DFT results

- Cr2WHfN4 [P3m1], -2% biaxial strain in the (0001) plane: GGA-PBEsol (remark: doubtful) atomic volume 9.1 Å³/atom
- In2Al2PAs3 [Pmm2]: MACE-MPA-0+D3(BJ) (machine-learned potential) atomic volume 24.7 Å³/atom
- CoNiTe2 [P-3m1, #164]: CHGNet 0.3.0 (machine-learned potential) atomic volume 18.1 Å³/atom
- alpha-cristobalite silica: non-SCC DFTB (tight binding) atomic volume 13.5 Å³/atom [measured: volume = 14.40 Å³/atom (338 K, diffraction)]
- HfZrTi2O8 [Pm, #6], uniaxial strain ε = +2% along [001]: PET-OMAD-S (machine-learned potential) atomic volume 18.4 Å³/atom
- HfZrNi6 [P-6m2, #187], biaxially strained by -1.5% in the (10-10) plane: GGA-PBEsol atomic volume 12.3 Å³/atom
- Bi2Se [P-3m1, #164]: rVV10 atomic volume 32.5 Å³/atom
- ceria (CeO2): GGA-PBEsol atomic volume 13.2 Å³/atom [measured: volume = 13.20 Å³/atom (diffraction)]
- HgZnTe2 [P-4m2, #115], biaxially strained by +3% in the (110) plane: Stillinger-Weber (force field) atomic volume 31.6 Å³/atom
- tetragonal perovskite barium titanate: PBEsol+U (remark: doubtful) atomic volume 12.9 Å³/atom [measured: volume = 12.81 Å³/atom (298 K, diffraction)]
- 1T-tantalum disulfide: PBE+D3(BJ) atomic volume 18.5 Å³/atom [measured: TaS2 (Fmm2): volume = 35.06 Å³/atom (diffraction)]
- RuNiGeSi [Pm, #6]: GGA-PBE atomic volume 13.9 Å³/atom
- W2MoN3 [Amm2], -1.5% biaxial strain in the (010) plane: MACE-MPA-0 (machine-learned potential) atomic volume 9.7 Å³/atom
- B6PSb5 [P3m1, #156]: LDA atomic volume 16.6 Å³/atom
- Ir3NiSi4 [R3, #146]: GGA-PBEsol atomic volume 12.8 Å³/atom
- CrMoCN [Cm, #8]: GGA-PBE atomic volume 9.8 Å³/atom
- Cd3HgSTe3 [Pm, #6], biaxially strained by +0.5% in the (100) plane: GGA-PBEsol atomic volume 31.8 Å³/atom
- MgTe [Fm-3m]: LDA atomic volume 25.6 Å³/atom [measured: MgTe (P63mc): volume = 32.42 Å³/atom (diffraction)]
- Al4PAs2Sb [Cm, #8]: r²SCAN atomic volume 23.8 Å³/atom
- CsInP2S6 [Imm2]: GGA-PBE atomic volume 31.6 Å³/atom
- Cu [Fm-3m], at 7.5 GPa: MEAM (force field) atomic volume 11.3 Å³/atom [measured: Cu (Fm-3m) at ambient pressure: volume = 11.81 Å³/atom (diffraction)]
- TaGe [F-43m, #216]: LAK atomic volume 25.8 Å³/atom
- Sn3S2Se4 [C2/m, #12], biaxially strained by +0.5% in the (100) plane: optB88-vdW atomic volume 26.7 Å³/atom
- rhombohedral Sb [R-3m], -1.2% biaxial strain in the (0001) plane: r²SCAN atomic volume 31.2 Å³/atom [measured: unstrained Sb (R-3m): volume = 29.96 Å³/atom (4 K, diffraction)]
- Na3AsSe3 [P213], -1.2% biaxial strain in the (001) plane: PET-MAD-S 1.6 (machine-learned potential) atomic volume 24.8 Å³/atom
- CuAu-ordered GaAlN2, biaxially strained by +1% in the (001) plane: GGA-PBE atomic volume 11.3 Å³/atom
- rocksalt lithium bromide: SCAN atomic volume 20.6 Å³/atom [measured: volume = 20.81 Å³/atom (diffraction)]
- Bi2O2Se (bismuth oxyselenide) [I4/mmm, #139], biaxially strained by -1.6% in the (001) plane: MACE-MPA-0 (machine-learned potential) atomic volume 18.7 Å³/atom [measured: unstrained Bi2O2Se (I4/mmm): volume = 18.49 Å³/atom (diffraction)]
- Ta3W2Pt5 [P4/mmm, #123]: EAM (force field) (remark: doubtful: it relaxed to a cell whose proportions differ from the given one's by over 8%) atomic volume 16.6 Å³/atom
- TiNbC2 [P4/mmm, #123], at a pressure of 3 GPa: MACE-MPA-0 (machine-learned potential) atomic volume 10.7 Å³/atom
- Cd3Zn3S5Se [Cm, #8], biaxially strained by +1% in the (001) plane: Stillinger-Weber (force field) atomic volume 23.1 Å³/atom
- EuIn2Si2 [P4mm, #99], uniaxial strain ε = -2.4% along [001]: PET-OMat-S (machine-learned potential) atomic volume 28.9 Å³/atom